LuCu2ScO4 [P-3m1, trigonal] was studied in r2SCAN+U, where its net magnetic moment equals 0.0 μB per atom. Within HSE06, La2BiV3O12 [C2/c] is found to have a calculated band gap of 4.0 eV. Be2Si3CN4 [I-4m2, tetragonal] was studied in HSE06, where its calculated band gap equals 3.5 eV. Within r2SCAN, the (401) surface of Cs12Li5AuTa6O24 [Cm] is found to have a surface energy of 0.2 J/m². Within vdW-DF-cx, K4Pd2PoSe2S [Cm, monoclinic] is found to have a formation energy of -0.8 eV per atom. As measured, WSi2 (I4/mmm) has a volume of 13.48 Å³/atom (diffraction). tetragonal WSi2 was studied in r2SCAN+rVV10, where its volume equals 13 Å³ per atom. In the lab, CrVO4 (Cmcm) shows a volume of 11.38 Å³/atom (diffraction). Within r2SCAN, CrVO4 [Cmmm, orthorhombic] is found to have a volume of 10 Å³ per atom. Within r2SCAN+U, PrVO4 [I41/amd, tetragonal] is found to have a volume of 15 Å³ per atom. SbAsTe3 [C2/m] (temperature: 300) was studied in r2SCAN+rVV10, where its lattice thermal conductivity along c at 300 K by the Boltzmann equation in r2SCAN equals 1.02 W/(m K). the (11-20) InAlS3 surface [P61, hexagonal] was studied in r2SCAN, where its ionization potential equals 6.5 eV. Within r2SCAN, HgCdIn2 [P4/mmm, tetragonal] is found to have a net magnetic moment of 0.0 μB per atom. La2NiTe6 [Amm2, orthorhombic] was studied in r2SCAN, where its formation energy equals -1.1 eV per atom.